Calculated properties

* Hf2GeSiO8 (space group C2), La on the Hf site (site 1 of 2), sublattice concentration 1/4: AM05 theoretical widest gap in the density of states around EF 4.037 eV, theoretical HOMO-LUMO gap 0.000 eV
* wurtzite-derived Mg2PN3: rev-vdW-DF2+U theoretical widest gap in the density of states around EF 3.752 eV, theoretical HOMO-LUMO gap 3.752 eV [expt.: band gap = 5.3 eV (powder, N K-edge X-ray emission and absorption spectroscopy)]